First-principles data

SrCdSn2O6 [R3]
functional: DFT (r2SCAN)
ΔE_f: -2.06 eV atom⁻¹

A15 V3Ge [Pm-3n], -1.5% uniaxial strain along [001]
functional: rev-vdW-DF2
atomic volume: 13.4 A^3/atom
experimental value: unstrained V3Ge (Pm-3n): volume = 13.55 Å³/atom (diffraction)